cubic Au4Ga3Hf4In (P-43m, no. 215) was studied in HSE12, where its atomic volume equals 20.6 Å³/atom.
C40 Si2W (+1.6% [11-20] uniaxial strain) was studied in PET-MAD-S 1.6 (machine-learned potential), where its atomic volume equals 13.4 Å³/atom. Experiment gives unstrained Si2W (I4/mmm) a volume of 13.48 Å³/atom (diffraction).